Calculated properties

The Al(In) defect in AsIn₂Sb (P4̄m2) (sublattice concentration 1/16) was studied in r2SCAN+SOC (remark: doubtful: it includes the strain energy of another functional's geometry), where its energy of substitution equals -0.16 eV. Within DFT (PBE), the (110) surface of Ti2ReRu (Fm-3m) (8.8 Å film) is found to have a ⟨d_NN⟩ of 2.626 Å, a film thickness (nucleus to nucleus) of 6.467 Å and a shortest nearest-neighbor distance of 2.610 Å. When TaTe4 (P4cc) is measured, the volume is 28.89 Å³/atom (diffraction). Within DFT (PBE), TaTe4 (P4/mcc) is found to have an atomic volume of 30.2 A^3/atom. Al₄TaTi (Amm2) was studied in AM05 (remark: doubtful: it includes the strain energy of another functional's geometry), where its ΔE_f equals -0.29 eV/atom.